Benchmark for RbAg2SbS4 (P3221)

Lattice constant c
- calculated, HSE06+D3: 16.44 Å
- calculated, rev-vdW-DF2: 16.71 Å
- calculated, PBE0: 16.85 Å
- calculated, optB86b-vdW: 16.66 Å
- calculated, optB88-vdW: 16.77 Å
- calculated, MS2: 16.77 Å
- calculated, DFT-PBE: 16.93 Å
- calculated, B3LYP: 17.21 Å
- calculated, DFT-r2SCAN: 16.76 Å
- calculated, revPBE+D3: 16.5 Å
- calculated, DFT (LDA): 16.29 Å
- calculated, r²SCAN+D4: 16.66 Å
- calculated, DFT-HSE06: 16.86 Å
- calculated, DFT-PBEsol: 16.53 Å
- expt.: 16.7 Å (crystal structure determination)

Volume
- calculated, B3LYP: 29.05 Å³/atom
- calculated, revPBE+D3: 25.76 Å³/atom
- calculated, rVV10: 27.24 Å³/atom
- calculated, r²SCANh: 26.89 Å³/atom
- calculated, DFT-PBEsol: 25.92 Å³/atom
- calculated, r²SCAN+D4: 26.44 Å³/atom
- calculated, DFT-PBE: 27.72 Å³/atom
- calculated, DFT-HSE06: 27.38 Å³/atom
- calculated, optB88-vdW: 26.92 Å³/atom
- calculated, PBE0: 27.31 Å³/atom
- calculated, DFT-r2SCAN: 26.89 Å³/atom
- calculated, DFT (LDA): 24.86 Å³/atom
- calculated, r²SCAN+D3: 26.25 Å³/atom
- calculated, rev-vdW-DF2: 26.59 Å³/atom
- expt.: 26.49 Å³/atom (diffraction)

Lattice constant a
- calculated, vdW-DF-cx: 6.598 Å
- calculated, rev-vdW-DF2: 6.641 Å
- calculated, optB88-vdW: 6.671 Å
- calculated, DFT (LDA): 6.504 Å
- calculated, vdW-DF2: 6.891 Å
- calculated, DFT-PBEsol: 6.592 Å
- calculated, PBE0: 6.703 Å
- calculated, vdW-DF3-opt2: 6.629 Å
- calculated, DFT-HSE06: 6.698 Å
- calculated, revPBE+D3: 6.579 Å
- calculated, r²SCAN+D3: 6.617 Å
- calculated, HSE06+D3: 6.567 Å
- calculated, DFT-r2SCAN: 6.668 Å
- calculated, DFT-PBE: 6.735 Å
- expt.: 6.63 Å (crystal structure determination)